DFT (PBEsol) predicts that rhombohedral Ge$_{4}$SnSe$_{2}$Te$_{3}$ [R-3m] has an E$_{f}$ of -0.18 eV per atom.
hybrid DFT (HSE06) gives tetragonal AlPtAgTi [I-4m2] (remark: without LO-TO splitting) a highest optical phonon frequency at Γ of 261 cm^-1.
EAM (force field) gives orthorhombic Ni$_{4}$PtPd$_{2}$Fe [Pmmm] (remark: without LO-TO splitting) a highest optical phonon frequency at Γ of 267 cm^-1.
DFT (r2SCAN) predicts that rhombohedral RhCdF$_{6}$ [R-3] has an a of 5.105 Å, a c-axis length of 14.49 Å, a crystal density of 5.014 g/cm^3 and a nearest-neighbor distance averaged over all atoms of 1.960 Å.
AM05 predicts that cubic Rh$_{2}$CrS$_{4}$ [Fd-3m] (remark: doubtful: it includes the strain energy of another functional's geometry) has an E$_{f}$ of -0.38 eV per atom.
DFT (PBEsol) gives monoclinic AlCdLiTe$_{3}$ [Cm] a Hill-averaged shear modulus G$_{H}$ of 12.43 GPa, an isotropic Young's modulus in the Voigt–Reuss–Hill (VRH) scheme of 33.02 GPa, a Hill-averaged Poisson ratio of 0.328, a polycrystalline longitudinal sound velocity of 3.203 km/s and a speed of sound (shear waves, polycrystal) of 1.620 km/s.
DFT (PBEsol) gives tetragonal AlGa$_{6}$Zn [P4/mmm] (at a pressure of 10 GPa) (remark: doubtful: it relaxed to a cell whose proportions differ from the given one's by over 8%) a bulk modulus K of 107 GPa.
hybrid DFT (HSE06) gives cubic Cs$_{2}$SiH$_{6}$ [Fm-3m] ([001] axis strained uniaxially by +1%) a computed electronic band gap of 3.38 eV.
DFT (PBEsol) gives Nb7Sn [I4/mmm] a near-Fermi-level density of states (DOS, window half-width ≈ 0.2 eV) of 1.171 states/eV per atom.
PET-MAD-S 1.6 (machine-learned potential) gives tetragonal Pb$_{3}$CdS$_{2}$SeTe [I4mm] an E$_{f}$ of -0.60 eV per atom.
HISS gives tetragonal Ru$_{6}$Nb$_{2}$Ta$_{3}$Hf [P4mm] a computed electronic band gap of 0.00 eV.
DFT (r2SCAN) predicts that tetragonal RuZr$_{2}$Ge$_{2}$ [P4/mbm] ([110] axis strained uniaxially by -1%) has an a of 6.447 Å, a c-axis length of 4.184 Å, a crystal density of 8.190 g/cm^3, a nearest-neighbor distance averaged over all atoms of 2.581 Å, a smallest first-neighbour distance of zirconium of 2.706 Å and a d$_{max}$ from Zr to its first coordination shell of 3.380 Å.
DFT (r2SCAN) gives tetragonal Nb$_{5}$BaO$_{8}$ [P4/m] (+1.5% biaxial strain parallel to (001)) an a of 6.722 Å, a c-axis length of 4.102 Å, a crystal density of 6.539 g/cm^3, a nearest-neighbor distance averaged over all atoms of 2.138 Å, a smallest first-neighbour distance of oxygen of 2.054 Å and a d$_{max}$ from O to its first coordination shell of 2.200 Å.
DFT (r2SCAN) predicts that trigonal AuPt$_{2}$Ca$_{6}$ [P-31m] has a near-Fermi-level density of states (DOS, window half-width ≈ 0.2 eV) of 0.534 states/eV per atom.
DD-r2SCANH gives orthorhombic Ge$_{2}$H$_{6}$O$_{2}$S [Cmcm] (-2.25% [010] uniaxial strain, lateral dimensions fixed) a computed electronic band gap of 5.80 eV.
MACE-MPA-0 (machine-learned potential) gives monoclinic Al$_{4}$BAs$_{3}$Sb$_{2}$ [Cm] a bulk modulus K of 72 GPa.
G0W0+BSE gives monoclinic SiH$_{4}$ [C2/c] (at a pressure of 2 GPa) an exciton binding energy (lowest direct state) of 0.869 eV, a photon energy of the first optically allowed exciton resonance of 8.213 eV and a refractive index at 589 nm including excitonic effects of 1.749.
SevenNet-l3i5 (machine-learned potential) gives monoclinic Ge$_{4}$SSe$_{2}$Te [P2/m] a bulk modulus K of 53 GPa.
DFT (LDA) predicts that orthorhombic NiSr$_{3}$N$_{3}$ [Cmcm] (remark: doubtful: it includes the strain energy of another functional's geometry) has an E$_{f}$ of -0.90 eV per atom.
PET-OMat-S (machine-learned potential) predicts that cubic IrCo$_{3}$Ti$_{4}$Sb$_{4}$ [P-43m] has a polycrystalline longitudinal sound velocity of 5.263 km/s, a speed of sound (shear waves, polycrystal) of 2.925 km/s and a Debye temperature Θ$_{D}$ from the average sound velocity of 371.7 K.
DFT (PBEsol) predicts that trigonal AlIn$_{5}$As$_{4}$Sb$_{2}$ [P3m1] has an atomic volume of 29.3 Å^3/atom.
MN15 predicts that monoclinic C$_{28}$H$_{18}$N$_{2}$O$_{2}$ [P2$_{1}$/c] (at a pressure of 4.5 GPa) has a computed electronic band gap of 2.14 eV. Experimentally, C28H18N2O2 (P21/c) has an optical gap of 1.7 eV (film, UV-vis absorption edge).
SevenNet-l3i5 (machine-learned potential) gives tetragonal Al$_{5}$Ni$_{2}$PtCo$_{2}$ [P4mm] an E$_{f}$ of -0.72 eV per atom.
DFT (PBEsol) gives tetragonal AlPt$_{3}$Mg$_{4}$ [P4/mmm] a computed electronic band gap of 0.00 eV.